Formula & Symmetry & Case & Theory & Remark & Result & experiment \\
\hline
BaRh$_2$GeAs & No. 107 & +3% (001) biaxial strain & rev-vdW-DF2 & - & volume 22.4 Å³/atom & - \\
Rb$_2$NaP & No. 194 & +1.5% (0001) biaxial strain & LDA & - & volume 31.4 Å³/atom & - \\
CoGe$_2$ & No. 225 & - & SCAN+rVV10 & - & density of states within about 0.2 eV of the Fermi level 0.416 states/eV per atom; mean Fermi velocity 6.547 10⁵ m/s & - \\
RbMgInBr6 & P312 & - & r2SCAN+D3(BJ)-ATM & - & lowest optical phonon at the zone centre (negative if imaginary) 43.14 cm⁻¹; mean electronic relative permittivity 2.961; long-wavelength refractive index (mean over directions) 1.721; birefringence (extraordinary less ordinary index) -0.120 & - \\
zinc-blende HgSe & - & -1.5% [111] uniaxial strain, lateral dimensions fixed & Stillinger-Weber (force field) & without LO-TO splitting & highest zone-center phonon frequency 220 cm-1 & unstrained HgSe (F-43m): highest zone-centre phonon = 133 cm⁻¹ (90 K, Raman scattering) \\
MgMnC$_2$O$_6$ & No. 148 & -0.5% (10$\bar{1}$0) biaxial strain & HSE & without LO-TO splitting & highest zone-center phonon frequency 1487 cm-1 & - \\
InGa$_6$P$_7$ & No. 160 & at p = 4 GPa & GFN1-xTB (tight binding) & - & volume 21.7 Å³/atom & - \\
zinc-blende MgTe & - & uniaxial strain ε = +1% along [001] & evGW@r2SCAN & - & calculated smallest direct gap 4.397 eV & unstrained MgTe (F-43m): band gap = 3.5 eV (quoted in the Experimental column of Table 1) \\